Computed values

crystal  symmetry  case  method  remark  result  experimental value
YScCu2Ga2 intermetallic  P-3m1  -  DFT (r2SCAN)  -  ΔE_f -0.59 eV per atom  -
TaNb2Ru2N5 (tantalum niobium ruthenium nitride)  P3m1  -  BEEF-vdW  -  DOS within ~0.2 eV of E_F 0.851 states/eV per atom  -
Nb2TaMo3 intermetallic  P4mm  -  DFT (r2SCAN)  -  ΔE_f -0.13 eV per atom  -
Ag2Au2SnPbO4  C2  +0.5% biaxial strain in the (001) plane  DFT (PBEsol)  doubtful  total (electronic + ionic) dielectric constant 15.8  -
Li2IrSb (lithium iridium antimonide)  F-43m  -  SevenNet-0 (machine-learned potential)  -  volume 15.4 A^3/atom  -
Hf2V2CN3  Cmmm  -  hybrid DFT (HSE06)  -  ΔE_f -1.23 eV per atom  -
Na4Be4AsP3  I4mm  -  GW (G₀W₀@r2SCAN)  -  calculated minimum vertical band gap 2.600 eV  -
MgSnO3 (magnesium metastannate)  P2_1/m  under uniaxial strain of -0.8% in the [010] direction  DFT (PBEsol)  -  strain energy 0.548 meV per atom; uniaxial normal stress (compression negative) -1.673 GPa  -
La4CuAu2Ge  Pmm2  -  hybrid DFT (HSE06)  -  ΔE_f -0.68 eV per atom  -
CsVS2 (cesium vanadium sulfide)  C2/c  under uniaxial strain of -2% in the [010] direction  SevenNet-l3i5 (machine-learned potential)  -  frequency of the lowest Γ-point optical mode (negative values denote imaginary frequencies) 34.43 cm⁻¹  -
BaCrF6 (barium chromium fluoride)  R-3m  -  DFT-LDA  -  volume 12.9 A^3/atom  volume = 13.83 Å³/atom (diffraction)
LaYCu2S4 (lanthanum yttrium copper sulfide)  P-3m1  (11-20) in-plane biaxial strain of +0.75%  TASK  -  calculated band-gap energy 2.70 eV  -